Simulation summary

Mg2CdSnO4 (Pm), under 2 GPa pressure / DFT-LDA / electron effective mass: 0.65 m_e
Au3NbSe4 (P-43m) / r2SCAN meta-GGA / formation energy: -0.38 eV/atom
SrFCl (P63/mmc) / revPBE / volume: 22.5 Å³/atom [experimental value: SrFCl (P4/nmm): volume = 19.74 Å³/atom (diffraction)]
GaAlSb2 (P-4m2), at 2 GPa / DFT (PBE) / lowest optical phonon at the zone centre (negative if imaginary): 55.45 cm⁻¹
KNbO3 (Amm2) / GW (G₀W₀@PBE) / calculated band gap: 3.18 eV
Rb3Ag3Bi2 (P-6m2) / DFT (PBEsol) / calculated band gap: 0.00 eV
V2Mo2O11 (R-3m) / r²SCAN+D3(BJ)-ATM / electron effective mass: 0.69 m_e
beta-InSe / PBE+D3(BJ) / volume: 29.2 Å³/atom
C15 ZrV2 / r²SCAN+SOC / density of states within about 0.2 eV of the Fermi level: 2.035 states/eV per atom
ordered Ta0.5Nb0.5P (Imm2), +1.6% isotropic strain within the (001) plane / DFT (PBE) / lowest optical phonon at the zone centre (negative if imaginary): 143.6 cm⁻¹
tetragonal Mn2Sb (P4/nmm) / DFT (PBE) (remark: not the ground state) / volume: 16.5 Å³/atom [experimental value: volume = 18.17 Å³/atom (diffraction)]
Ge2N2O (Cmc21) / HSEsol / calculated smallest direct gap: 4.480 eV